InGa3As2Sb2 in R3m, -3% biaxial strain in the (11-20) plane by r²SCAN → lowest ω<sub>opt</sub>(Γ) (< 0 if imaginary) 28.29 cm-1
Bi2Sb2S3Se3 in R3m by TM → effective mass of electrons 0.21 m_0
trigonal Zn<sub>4</sub>SSe<sub>3</sub> in P3m1, (0001) in-plane biaxial strain of -1% by r²SCAN → lattice strain perpendicular to the (0001) planes 0.587 %
Nb5Cr in Cmmm, at 15 GPa by GGA-PBEsol → lowest ω<sub>opt</sub>(Γ) (< 0 if imaginary) 130.6 cm-1
NaNO2 in Imm2, at 2.5 GPa by HSE06@PBE → calculated smallest valence-to-conduction band gap at the same k-point 4.494 eV [measured: NaNO2 (Imm2) at ambient pressure: optical gap 3.14 eV (293.15 K, optical absorption edge)]
tetragonal YbNi<sub>2</sub>Si<sub>2</sub> in I4/mmm by GGA-PBEsol (remark: without LO-TO splitting) → maximum zone-center phonon frequency (no LO-TO splitting) 383 cm-1
orthorhombic molybdenum monocarbide in Cmcm, in the unit cell of MoB by r²SCAN → calculated band-gap energy 0.00 eV [measured: unstrained MoC (phase not stated): band gap 0 eV (a metal, no gap)]
hexagonal BaPtCu in P-6m2, in the unit cell of BaPtZn by GGA-PBEsol → phonon-limited in-plane resistivity ρ<sub>ab</sub> at 300 K 9.948 uOhm cm, phonon contribution to the c-axis resistivity at 300 K 31.81 uOhm cm, λ<sub>e</sub>-ph 0.163, mean free path l<sub>e</sub> of conduction electrons at 300 K 15.89 nm
Ga2AlP2Sb in Imm2 by r²SCAN → effective mass of electrons 0.21 m_0
hexagonal NiVP<sub>2</sub> in P6<sub>3</sub>/mmc by r²SCAN → ΔE<sub>f</sub> -0.68 eV/atom
monoclinic Cs<sub>5</sub>H<sub>3</sub>F<sub>2</sub> in C2/m, (001) in-plane biaxial strain of +1.2% by r2SCAN+D4 → mean atomic volume 29.8 Å³/atom
SrRuRhP2 in I-4m2 by r²SCAN → calculated band-gap energy 0.00 eV
tetragonal Ir<sub>3</sub>Ga in I4/mcm by PET-OMAD-S (machine-learned potential) → G<sub>H</sub> 117.8 GPa, Young's modulus (Voigt–Reuss–Hill average) 311.0 GPa, elastic modulus C<sub>11</sub> 477.2 GPa, elastic modulus C<sub>12</sub> 175.6 GPa, elastic modulus C<sub>13</sub> 206.9 GPa, elastic modulus C<sub>33</sub> 458.4 GPa
HfTiCu4In2 in P4/mmm by HSEsol (remark: without LO-TO splitting) → maximum zone-center phonon frequency (no LO-TO splitting) 242 cm-1
cubic TiMn<sub>2</sub>Ga in Fm-3m, (001) in-plane biaxial strain of -1.2% by r²SCAN (remark: doubtful; without LO-TO splitting) → maximum zone-center phonon frequency (no LO-TO splitting) 250 cm-1
hexagonal vanadium ditelluride in P6<sub>3</sub>mc by r2SCAN+D3(BJ) → mean atomic volume 26.0 Å³/atom [measured: VTe2 (C2/m): volume 24.47 Å³/atom (diffraction)]
tetragonal YPt<sub>2</sub>Cu in I4/mmm by r²SCAN → resistivity ρ at 300 K 10.3 uOhm cm
tetragonal MnCoSi<sub>4</sub> in P4/mmm by rSCAN → DOS near E<sub>F</sub> (about ±0.2 eV) 0.557 states/eV per atom, near-E<sub>F</sub> spin polarization -38.00 %, largest local magnetic moment (spin contribution) 0.684 μ_B
tetragonal Pb<sub>4</sub>CaTe<sub>5</sub> in I4/mmm by DFT-LDA (remark: doubtful: it includes the strain energy of another functional's geometry) → ΔE<sub>f</sub> -0.61 eV/atom
ScNbMoGa in P4mm by HSE → bulk modulus 133 GPa
AgAlSiS4 in I-4, -0.5% biaxial strain in the (001) plane by N12 (remark: without LO-TO splitting) → maximum zone-center phonon frequency (no LO-TO splitting) 532 cm-1
MoSi2-type Au<sub>2</sub>Al, (110) in-plane biaxial strain of +3% by r²SCAN → lattice strain perpendicular to the (110) planes -3.847 %
monoclinic potassium germyl in P2<sub>1</sub>/m by r²SCAN → ε<sub>∞</sub> (isotropic average) 3.514, long-wavelength index of refraction (isotropic average) 1.875
rhombohedral SrMgAuGa in R3m by r²SCAN → crystal density 6.135 g/cm3, nearest-neighbor distance averaged over all atoms 2.826 angstrom, cell parameter a 4.521 angstrom, c-axis lattice parameter 17.37 angstrom, average nearest-neighbor distance at the 6-coordinate Au site 2.692 angstrom